Computed values

Cs2CaMn2Te4 in C2/m, +0.8% biaxial strain in the (010) plane / HSE06 hybrid DFT / computed smallest direct gap 2.898 eV / maximum atom-resolved spin moment 4.438 μB
CsTaAs2O8 in C2/m, monoclinic / LC-ωPBE / computed smallest direct gap 10.81 eV
Ba2PH in P4/nmm, on the lattice of Ba2AsH / evGW0@r2SCAN / computed smallest direct gap 1.579 eV
LiLaO2 in P4/nmm, tetragonal / DD-PBE0 / computed smallest direct gap 3.388 eV
C6H8N10O10 in P-1, triclinic, -0.8% biaxial strain in the (010) plane / DFT-LDA / computed smallest direct gap 2.510 eV
chalcopyrite AgInS2 in I-42d, tetragonal, -1.5% uniaxial strain along [110], other dimensions held / r2SCAN meta-GGA / computed smallest direct gap 0.829 eV [lab value: unstrained AgInS2 (chalcopyrite, I-42d): band gap 1.9 eV (298 K, low-temperature form)]
wurtzite InP in P63mc, hexagonal / DFT-LDA / computed smallest direct gap 0.669 eV [lab value: InP (P63mc): band gap 1.42 eV (nanostructure, 300 K, photoluminescence)]
Rb2ZrBr5Cl in I4mm / r2SCAN meta-GGA / computed smallest direct gap 3.102 eV
Zn2SSe in Cm / GGA-PBEsol / computed smallest direct gap 1.592 eV
C2N2Te3 in Pnma, orthorhombic, +3.6% biaxial strain in the (100) plane, other dimensions held / r2SCAN+rVV10 / computed smallest direct gap 1.804 eV
In3Ga2As3Sb2 in Imm2 / HSE06 hybrid DFT / computed smallest direct gap 0.195 eV
CO2 in P42/mnm, tetragonal / HSE06+D3 / computed smallest direct gap 8.740 eV / modulus of rigidity (Hill average) 2.69 GPa / modulus of elasticity (Hill average) 7.04 GPa / elastic stiffness coefficient c11 6.14 GPa / elastic stiffness coefficient c12 5.61 GPa / elastic stiffness coefficient c13 5.45 GPa [lab value: CO2 (solid, Pa-3): Young's modulus 13.12 GPa (80 K)]
MgCd2Sn2S5 in R-3m, rhombohedral / GGA-PBEsol / computed smallest direct gap 0.551 eV
ferrocene (C10H10Fe) in P21/c, monoclinic, at 2 GPa / HSE06+D3 / computed smallest direct gap 4.876 eV
GaAlSe3 in Cmc21, orthorhombic / B1WC / computed smallest direct gap 2.713 eV
PbHg2ZnS4 in R3m, rhombohedral / HSE06 hybrid DFT / computed smallest direct gap 1.349 eV
cubic double perovskite Sr2AlNbO6 / r2SCAN meta-GGA / computed smallest direct gap 3.462 eV
rocksalt LiCl in Fm-3m, cubic / GGA-PBEsol / computed smallest direct gap 6.373 eV [lab value: band gap 9.4 eV (rock salt, mostly low-temperature values)]
ordered CdS0.5Se0.5 in P3m1, trigonal, +2.25% shear strain between [11-20] and [1-100] / HSE06@PBE / computed smallest direct gap 1.459 eV
ordered PbSe0.5Te0.5 in Pmn21, orthorhombic / HSE06 hybrid DFT / computed smallest direct gap 0.891 eV [lab value: PbSe0.5Te0.5 (alloy, Fm-3m): band gap 0.3 eV (300 K, optical gap)]
Sc2S2Se in Immm, orthorhombic, +4.5% shear strain between [001] and [100] / HSE06 hybrid DFT / computed smallest direct gap 2.609 eV / harmonic mean of the directional hole effective masses 0.348 m_e / energy relative to the unstrained structure 6.263 meV per atom / τ_shear 2.018 GPa
Mg2CdZnO4 in P3m1, +1.2% biaxial strain in the (0001) plane / evGW@r2SCAN / computed smallest direct gap 2.942 eV
Ba2Zn2PSbO in Cm, monoclinic / HSE06 hybrid DFT / computed smallest direct gap 1.067 eV / harmonic mean of the directional hole effective masses 0.281 m_e
Sr2OTe in P4/nmm, tetragonal, at 6 GPa / HSE06 hybrid DFT / computed smallest direct gap 2.580 eV / median photon energy of the optical transitions 6.843 eV